Simulation summary

We ran LDA on TiHfSrBaO6 (No. 25) and found that its enthalpy of formation is -3.66 eV/atom.

When In2YLuO6 (No. 44) is calculated with B3LYP+D3(BJ)-ATM, the computed E_g^dir is 4.079 eV.

We ran PW91 on 2H-silicon (uniaxial strain ∥ [1-100]: +1%) and found that its total energy per atom referenced to zero strain is 1.032 meV/atom and its uniaxial stress σ (positive in tension) is 1.638 GPa.

When RbGeBr2I (No. 123) is calculated with HSE06, the computed E_g^dir is 0.783 eV.

We ran MACE-MPA-0 (machine-learned potential) on TiZr2HfO8 (No. 82) (uniaxial strain ∥ [110]: -2%) and found that its total energy per atom referenced to zero strain is -1.229 meV/atom and its uniaxial stress σ (positive in tension) is 1.080 GPa.

We ran HSE06@PBE on Nb2YLaO8 (No. 5) and found that its computed band gap is 5.72 eV.

We ran PBEsol on tsumgallite (HGaO2) (uniaxial strain ∥ [010]: +1.5%) and found that its computed band gap is 3.48 eV. In the lab, HGaO2 (Pnma) shows a band gap of 4.9 eV (nanostructure, UV-vis absorption).

When SnSi4C5 (P3m1) (-2.4% biaxial strain in the (0001) plane) is calculated with PBE, the cell volume per atom is 11.2 Å^3/atom.

When SnPb4Se3Te2 (No. 8) is calculated with PBE (remark: doubtful), the electron effective mass m* is 0.13 m_0.

When TaNbP2 (Imm2) (-0.5% uniaxial strain along [010]) is calculated with PBEsol (remark: without LO-TO splitting), the highest phonon wavenumber at q = 0 (without LO–TO splitting) is 400 cm-1.

When NiTi3Si4 (No. 6) (biaxially strained by -3% in the (100) plane) is calculated with PBEsol, the unit-cell edge length a is 5.038 Å, the b-axis length is 3.757 Å, the c is 5.722 Å, the crystal density is 4.946 g/cm^3, the avg. NN distance r_NN is 2.411 Å and the shortest Si–X distance (X in the first shell) is 2.245 Å.

When In2Ga2As3Bi (No. 156) is calculated with PBEsol, the density of states N(E) averaged over approximately E_F ± 0.2 eV is 0.136 states/eV per atom.

We ran MS2 on MoV2TaO6 (No. 146) (remark: doubtful) and found that its magnetic moment per atom is 0.30 μ_B/atom.

When Al5Cu3 (No. 25) (uniaxial strain ∥ [001]: -2.25%) is calculated with PBE, the density of states N(E) averaged over approximately E_F ± 0.2 eV is 0.337 states/eV per atom and the uniaxial stress σ (positive in tension) is -1.711 GPa.

When a two-dimensional crystal of tin disulfide (SnS2) is calculated with PBEsol, the electron affinity is 5.23 eV.

We ran PBE+D3(BJ) on gamma-InSe (R3m) (at 4.5 GPa) and found that its cell volume per atom is 26.2 Å^3/atom.

When Sc (R-3m) is calculated with PBEsol, the unit-cell edge length a is 3.256 Å, the c is 23.12 Å, the crystal density is 3.166 g/cm^3, the avg. NN distance r_NN is 3.170 Å, the shortest Sc–X distance (X in the first shell) is 3.157 Å and the maximum first-shell Sc–neighbour separation r_max is 3.256 Å. In the lab, Sc (hexagonal, P63/mmc) shows a density of 2.989 g/cm³.

We ran PBEsol+D3(BJ) on magnesium phosphide (Mg3P2) (No. 164) (remark: doubtful: it includes the strain energy of another functional's geometry) and found that its enthalpy of formation is -0.66 eV/atom. When Mg3P2 (Ia-3) is measured, the formation enthalpy is -464.42 kJ/mol (298 K).

We ran PBE0 on rock-salt barium telluride and found that its computed band gap is 3.05 eV.

We ran HSE06@PBE on GaYN2 (No. 115) and found that its computed E_g^dir is 2.791 eV.

When PtAu (R-3m) is calculated with RPBE, the single-crystal elastic constant C13 is 129.6 GPa, the single-crystal elastic constant C33 is 271.9 GPa, the single-crystal elastic constant C44 is 27.99 GPa, the Poisson's ratio from the Hill-averaged bulk and shear moduli is 0.382, the longitudinal wave speed c_L in a polycrystal is 3.567 km s⁻¹ and the v_t (polycrystal) is 1.561 km s⁻¹.

We ran PBEsol on V6Na3N11 (No. 100) and found that its cell volume per atom is 13.8 Å^3/atom.

When phosphorus (P) (No. 64) is calculated with LDA, the density of states N(E) averaged over approximately E_F ± 0.4 eV is 0.090 states/eV per atom.

We ran PET-MAD-S 1.6 (machine-learned potential) on MoVTi2Si8 (No. 21) and found that its cell volume per atom is 13.3 Å^3/atom.